When NiSO4 (Cmcm) is measured, the volume is 10.68 Å³/atom (diffraction). nickel sulphate (NiSO4) (space group Cmcm) was studied in r2SCAN, where its volume equals 10.6 Å³/atom.
Within r2SCAN, Ag2Al7 (space group P-31m) is found to have a resistivity at 300 K of a square wire 8 nm wide in r2SCAN, with any correction for spin-orbit coupling of 12.9 μΩ cm, a Drude lifetime of the electrons at 300 K in r2SCAN, with any correction for spin-orbit coupling of 10.6 fs, a phonon-limited resistivity at 77 K by Ziman's formula in r2SCAN, with any correction for spin-orbit coupling of 0.83 μΩ cm, a plasma energy in r2SCAN, with any correction for spin-orbit coupling of 8.32 eV, a rise of the phonon-limited resistivity with temperature at 300 K in r2SCAN, with any correction for spin-orbit coupling of 0.384 % per K and a ratio of the highest to the lowest resistivity by direction in r2SCAN, with any correction for spin-orbit coupling of 1.04.
Within HSE06, Ba2Sr2LaAl3Ta2O15 (space group R-3m) is found to have a computed band gap of 4.99 eV.
Within r²SCANh, SrCu2O4 (space group I41/a) is found to have a static dielectric constant of 10.2.
zircon-type NbBO4 was studied in r²SCAN, Reuss's bound at 300 K, where its Reuss bulk modulus at 300 K by r2SCAN equals 262.0 GPa.
Within HSE06 with spin-orbit coupling, PbC2NH8I2Br (space group P1) is found to have a share of the conduction edge's spins on one axis in HSE06 of 60 %, a spin splitting at the conduction edge in HSE06 of 245 meV, a band gap with spin-orbit coupling in HSE06 of 1.44 eV, a share of the valence edge's spins on one axis in HSE06 of 82 %, a spin splitting at the valence edge in HSE06 of 62 meV and a linear coefficient of the valence edge's spin splitting in HSE06 of 1.04 eV Å.
BaAcC4 (space group C2/m) (wavelength: 633, thickness: 10) was studied in r2SCAN, where its least plasma energy over polarisations equals 2.81 eV, its ratio of the second-greatest to the greatest of the three principal plasma energies equals 0.86, its width of the clear window above the lowest plasmon equals 1.49 eV, its reflectance at 633 nm equals 46 %, its plasmonic quality −ε1/ε2 at 633 nm equals 1.42 and its lightness L* equals 46.
Within r²SCAN+rVV10, LiW3Te3 (space group P6_3/m) is found to have a net magnetic moment of 0.00 μB/atom.
Within Boltzmann equation in PET-MAD, on a structure that the potential relaxed and DFT didn't, Rb2Si4O9 (space group P-1) (temperature: 300) is found to have a mean lattice thermal conductivity at 300 K by the Boltzmann equation in a learned potential of 1.29 W/(m K), a lattice thermal conductivity in its best direction at 300 K by the Boltzmann equation in a learned potential of 1.92 W/(m K), a lattice thermal conductivity in its worst direction at 300 K by the Boltzmann equation in a learned potential of 0.57 W/(m K), a ratio of the best direction's lattice thermal conductivity to the worst's at 300 K by the Boltzmann equation in a learned potential of 3.39, a mean lattice thermal conductivity with one isotope of each element at 300 K by the Boltzmann equation in a learned potential of 1.29 W/(m K) and a mean width of the phonons, as a share of their frequency, at 300 K by the Boltzmann equation in a learned potential of 6.47 %.
Within HSEsol, RbCuMg3Te4 (space group C2/m) is found to have a formation energy of -0.91 eV/atom.
ZnIn2GeN4 (space group Pc) was studied in r²SCAN+rVV10, where its bulk modulus equals 164 GPa.
When SrTe3O8 (P42/m) is measured, the volume is 13.15 Å³/atom (295 K, diffraction). Within r²SCAN+rVV10, SrTe3O8 (space group P42/m) is found to have a volume of 13.1 Å³/atom.
Within derived from displacements and Berry phases for the dielectric response (r²SCAN), gadolinium(III) oxide (Gd2O3) (space group C2/m) is found to have a mean frequency of the polar vibrations of 126 cm⁻¹.
pyrochlore calcium pyrotantalate was studied in HSE06, where its computed least direct gap equals 3.85 eV, its computed band gap with spin-orbit coupling equals 3.80 eV, its density equals 6.48 g/cm³ and its energy above competing phases equals 14 meV/atom.
Within Boltzmann equation in PET-MAD, on a structure that the potential relaxed and DFT didn't, Sr6GeN2Se (space group Pmn2_1) (temperature: 300) is found to have a mean lattice thermal conductivity at 300 K by the Boltzmann equation in a learned potential of 1.20 W/(m K), a lattice thermal conductivity in its best direction at 300 K by the Boltzmann equation in a learned potential of 1.37 W/(m K), a lattice thermal conductivity in its worst direction at 300 K by the Boltzmann equation in a learned potential of 1.07 W/(m K), a ratio of the best direction's lattice thermal conductivity to the worst's at 300 K by the Boltzmann equation in a learned potential of 1.28, a mean lattice thermal conductivity with one isotope of each element at 300 K by the Boltzmann equation in a learned potential of 1.20 W/(m K) and a mean width of the phonons, as a share of their frequency, at 300 K by the Boltzmann equation in a learned potential of 4.29 %.
Within HSE06, LiCuS (space group F-43m) is found to have a computed least direct gap of 2.31 eV.